{"formula": "NiIn2 (1 0 1) surface", "sg": "I4/mcm, No. 140", "case": "8.4 Å thick film", "xc": "r2SCAN meta-GGA", "work function [eV]": 4.3}
{"formula": "Nb2WMo2", "sg": "I4/mmm", "case": "(101) surface, 12.6 Å film", "xc": "DFT (PBE)", "work function [eV]": 3.5}
{"formula": "RuNiAl2 (1 1 0) surface", "sg": "P4/mmm, No. 123", "case": "10.5 Å thick film", "xc": "DFT-LDA", "work function [eV]": 5.1}
{"formula": "NiAg2Cu2Al5 (0 1 0) surface", "sg": "Cm, No. 8", "case": "6.1 Å thick film", "xc": "DFT (PBEsol)", "work function [eV]": 4.7}
{"formula": "KLiNb2Se4 (11-20) surface", "sg": "P-3m1, No. 164", "case": "5.3 Å thick film", "xc": "DFT (PBEsol)", "work function [eV]": 3.9}
{"formula": "IrRh2Sn (1 0 0) surface", "sg": "I4/mmm, No. 139", "case": "5.9 Å thick film", "xc": "r2SCAN meta-GGA", "work function [eV]": 4.9}
{"formula": "TiNbCN (1 1 0) surface", "sg": "P4/mmm, No. 123", "case": "8.7 Å thick film", "xc": "DFT (PBE)", "work function [eV]": 3.3}
{"formula": "Ir2Pd3 (0 0 1) surface", "sg": "Immm, No. 71", "case": "6.8 Å thick film", "xc": "DFT (PBE)", "work function [eV]": 4.7}
{"formula": "Cs2GeCS (11-20) surface", "sg": "P-6m2, No. 187", "case": "5.3 Å thick film", "xc": "DFT (PBEsol)", "work function [eV]": 3.7}
{"formula": "yttrium monochloride", "sg": "R-3m, No. 166", "case": "two-dimensional structure, 1 monolayer", "xc": "vdW-DF-cx", "work function [eV]": 4.6}
{"formula": "SnHfGe2 (11-20) surface", "sg": "R3m, No. 160", "case": "8.7 Å thick film", "xc": "DFT (PBE)", "remark": "doubtful: the cells may differ in a second way, such as a distortion that only some of them made, so their differences needn't come from the stated change", "work function [eV]": 4.5}
{"formula": "nickel monoaluminide (0 0 1) surface", "sg": "P213, No. 198", "case": "6.9 Å thick film", "experimental value": "NiAl (CsCl structure (B2), Pm-3m): work function 4.81 eV ((110) face, photoemission low-energy cutoff)", "xc": "DFT (PBE)", "work function [eV]": 4.4}
{"formula": "nickel diantimonide (0 1 0) surface", "sg": "Pnnm, No. 58", "case": "15.7 Å thick film", "xc": "DFT (PBE)", "work function [eV]": 4.5}
{"formula": "GeSiC", "sg": "C2/m", "case": "(010) surface, 5.1 Å film", "xc": "r2SCAN meta-GGA", "work function [eV]": 4.6}
{"formula": "AuCu2", "sg": "P-3m1", "case": "(11-20) surface, 6.8 Å film", "xc": "PBE+D3(BJ)", "work function [eV]": 4.6}
{"formula": "CuSnO2", "sg": "P4mm", "case": "sheet, 1 layer", "xc": "PBE+D3", "remark": "doubtful", "work function [eV]": 5.0}
{"formula": "SnSSe", "case": "point defect F_S in a sheet, x_F = 8.33%", "xc": "DFT (PBE)", "remark": "doubtful", "work function [eV]": 5.2}
{"formula": "ordered Ta0.5Nb0.5P (0 1 0) surface", "sg": "Pc, No. 7", "case": "14.1 Å thick film", "xc": "DFT (PBEsol)", "work function [eV]": 4.1}
{"formula": "PdNiGeSi", "sg": "Pmc21", "case": "(010) surface, 5.9 Å film", "xc": "DFT (PBEsol)", "work function [eV]": 4.3}
{"formula": "WGeSi (1 0 0) surface", "sg": "Cmcm, No. 63", "case": "6.9 Å thick film", "xc": "DFT (PBEsol)", "work function [eV]": 4.4}
{"formula": "NiCu2", "sg": "Fm-3m", "case": "(111) surface, 15.9 Å film", "xc": "DFT-LDA", "work function [eV]": 5.4}
{"formula": "AuCuSn2 (11-20) surface", "sg": "P-3m1, No. 164", "case": "6.3 Å thick film", "xc": "RPBE", "work function [eV]": 4.0}
{"formula": "KHg2 (1 1 0) surface", "sg": "Imma, No. 74", "case": "6.5 Å thick film", "xc": "DFT-LDA", "remark": "doubtful", "work function [eV]": 3.1}
{"formula": "Co2NiSi6 (11-20) surface", "sg": "P-3m1, No. 164", "case": "7.5 Å thick film", "xc": "DFT-LDA", "work function [eV]": 5.2}